{"formula": "ZnCs2Ge3Te8", "sg": "P212121", "xc": "DFT (LDA)", "formation energy [eV/atom]": -0.38}
{"formula": "chalcopyrite CdGeP2", "xc": "BEEF-vdW", "volume [Å³/atom]": 23.4, "experiment": "volume = 22.15 Å³/atom (diffraction)"}
{"formula": "AlTa4C3 MAX phase", "xc": "MS2", "volume [Å³/atom]": 12.6, "experiment": "volume = 12.64 Å³/atom (293 K, diffraction)"}
{"formula": "cubanite (Fe2CuS3)", "sg": "Pnma", "xc": "PBE+U", "isotropic shear modulus [GPa]": 13.8, "isotropic Young's modulus [GPa]": 38.3, "isotropic Poisson's ratio": 0.393, "elastic constant C11 [GPa]": 79.8, "elastic constant C12 [GPa]": 42.2, "elastic constant C13 [GPa]": 45.8}
{"formula": "IrSi3", "sg": "P63mc", "xc": "DFT (r2SCAN)", "cohesive energy [eV per atom]": 5.18}
{"formula": "A15 PbNb3", "xc": "HSEsol", "lattice constant a [Å]": 5.289, "experiment": "a = 5.27 Å (Cr3Si type)"}
{"formula": "SmPO4", "sg": "P21/c", "xc": "HSE06+D3", "lattice constant a [Å]": 6.308, "lattice constant b [Å]": 6.848, "lattice constant c [Å]": 7.989, "cell angle β [degrees]": 126.19, "experiment": "b = 6.89 Å (powder X-ray diffraction, on the paper's own axes)"}
{"formula": "CdO", "sg": "Fm-3m", "xc": "DFT-PBE", "formation energy [eV/atom]": -1.01, "experiment": "formation enthalpy = -258.2 kJ/mol (fcc, 298 K)"}
{"formula": "HoN", "sg": "Fm-3m", "case": "structure from r2SCAN relaxation", "xc": "hybrid DFT (HSE06)", "remark": "4f levels left out", "calculated band gap [eV]": 0.86, "experiment": "HoN (Fm-3m): smallest direct gap = 1.48 eV (film, optical spectroscopy)"}
{"formula": "B2 AgLa", "xc": "revPBE+D3", "lattice constant a [Å]": 3.748, "experiment": "a = 3.78 Å (CsCl type, 298 K)"}
{"formula": "L12-ordered PtFe3", "xc": "r2SCANh", "net magnetic moment [μB/atom]": 2.42, "experiment": "saturation moment per atom = 2.2 μB (Cu3Au (L1_2) type, ordered, extrapolated to 0 K, magnetization)"}
{"formula": "rock-salt CaO", "sg": "Fm-3m", "xc": "B3LYP", "static dielectric constant": 14.6, "experiment": "static permittivity = 11.8 (ceramic, at 1 MHz)"}